Calculated properties

When Co₂FeSi₆ in P3̄m1 is calculated with DFT (r2SCAN), the maximum atomic magnetic moment μ_max is 0.66 μ_B, the μ_0M is 0.00 T, the abs((N_↑ − N_↓)/(N_↑ + N_↓)) at E_F is 0.00 % and the energy advantage of parallel spin alignment over the best alternative arrangement is -5 meV per magnetic atom.
When Gd₄IrTe₃ in I4̄3m is calculated with r2SCAN+rVV10, the maximum atomic magnetic moment μ_max is 7.08 μ_B, the μ_0M is 0.00 T, the abs((N_↑ − N_↓)/(N_↑ + N_↓)) at E_F is 0.00 % and the energy advantage of parallel spin alignment over the best alternative arrangement is -21 meV per magnetic atom.
When Ag3SiO4 in R3c is calculated with DFT (r2SCAN), the maximum atomic magnetic moment μ_max is 0.14 μ_B, the μ_0M is 0.10 T, the abs((N_↑ − N_↓)/(N_↑ + N_↓)) at E_F is 17 % and the energy advantage of parallel spin alignment over the best alternative arrangement is 6 meV per magnetic atom.
When Ba2MnO3 in Pnma is calculated with r2SCAN+U, the maximum atomic magnetic moment μ_max is 3.84 μ_B, the μ_0M is 0.00 T and the energy advantage of parallel spin alignment over the best alternative arrangement is -35 meV per magnetic atom.
In experiments on MnN (theta-MnN, tetragonally distorted NaCl type, I4/mmm), the ordered moment is 3.3 μB (for Mn, 300 K, neutron powder diffraction). We ran DFT (r2SCAN) on MnN in R3̄c and found that its maximum atomic magnetic moment μ_max is 2.78 μ_B, its μ_0M is 0.00 T, its abs((N_↑ − N_↓)/(N_↑ + N_↓)) at E_F is 0.00 % and its energy advantage of parallel spin alignment over the best alternative arrangement is -236 meV per magnetic atom.
We ran DFT (r2SCAN) on Ba₃CrO₅ in P4/mmm and found that its maximum atomic magnetic moment μ_max is 1.65 μ_B and its μ_0M is 0.00 T.
When Al₄Gd₃NO₁₁Si in F222 is calculated with DFT (r2SCAN) (remark: the magnetic order is undecided), the maximum atomic magnetic moment μ_max is 6.88 μ_B, the μ_0M is 0.18 T and the energy advantage of parallel spin alignment over the best alternative arrangement is -1 meV per magnetic atom.
When Ta2RuOs in Fm-3m is calculated with r2SCAN+rVV10 (remark: the magnetic order is undecided), the maximum atomic magnetic moment μ_max is 0.74 μ_B, the μ_0M is 0.18 T, the abs((N_↑ − N_↓)/(N_↑ + N_↓)) at E_F is 42 % and the energy advantage of parallel spin alignment over the best alternative arrangement is 9.2 meV per magnetic atom.
When C₅CrTa₅W in Cmmm is calculated with DFT (r2SCAN), the maximum atomic magnetic moment μ_max is 1.28 μ_B, the μ_0M is 0.00 T, the abs((N_↑ − N_↓)/(N_↑ + N_↓)) at E_F is 0.00 % and the energy advantage of parallel spin alignment over the best alternative arrangement is -56 meV per magnetic atom.
We ran r2SCAN+U on Ba₄Ni₃O₂₈P₈V in P1 (remark: the magnetic order is undecided) and found that its maximum atomic magnetic moment μ_max is 2.26 μ_B, its μ_0M is 0.10 T and its energy advantage of parallel spin alignment over the best alternative arrangement is -4 meV per magnetic atom.
We ran r2SCAN+rVV10 on Cl₂Nd₃Zn₂ in I4/mmm (remark: 4f moments left out; the magnetic order is undecided) and found that its maximum atomic magnetic moment μ_max is 0.05 μ_B, its μ_0M is 0.00 T, its abs((N_↑ − N_↓)/(N_↑ + N_↓)) at E_F is 1 % and its energy advantage of parallel spin alignment over the best alternative arrangement is 1 meV per magnetic atom.
We ran DFT (r2SCAN) on C₂S₂SnTa₂V in R3̄m and found that its maximum atomic magnetic moment μ_max is 0.61 μ_B, its μ_0M is 0.00 T, its abs((N_↑ − N_↓)/(N_↑ + N_↓)) at E_F is 0.00 % and its energy advantage of parallel spin alignment over the best alternative arrangement is -17 meV per magnetic atom.
We ran DFT (r2SCAN) on Cr3Ir2Au2 in P4/mmm and found that its maximum atomic magnetic moment μ_max is 3.08 μ_B, its μ_0M is 0.00 T, its abs((N_↑ − N_↓)/(N_↑ + N_↓)) at E_F is 0.00 % and its energy advantage of parallel spin alignment over the best alternative arrangement is -245 meV per magnetic atom.
We ran DFT (r2SCAN) on FeRh₂Zn in P4/mmm and found that its maximum atomic magnetic moment μ_max is 3.43 μ_B, its μ_0M is 1.01 T, its abs((N_↑ − N_↓)/(N_↑ + N_↓)) at E_F is 12 % and its energy advantage of parallel spin alignment over the best alternative arrangement is 94 meV per magnetic atom.
We ran DFT (r2SCAN) on CoIr4 in P63/mmc and found that its maximum atomic magnetic moment μ_max is 2.05 μ_B, its μ_0M is 0.37 T, its abs((N_↑ − N_↓)/(N_↑ + N_↓)) at E_F is 14 % and its energy advantage of parallel spin alignment over the best alternative arrangement is 5 meV per magnetic atom.
When CoGaPtSc in F4̄3m is calculated with DFT (r2SCAN), the maximum atomic magnetic moment μ_max is 1.59 μ_B, the μ_0M is 0.00 T, the abs((N_↑ − N_↓)/(N_↑ + N_↓)) at E_F is 0.00 % and the energy advantage of parallel spin alignment over the best alternative arrangement is -38 meV per magnetic atom.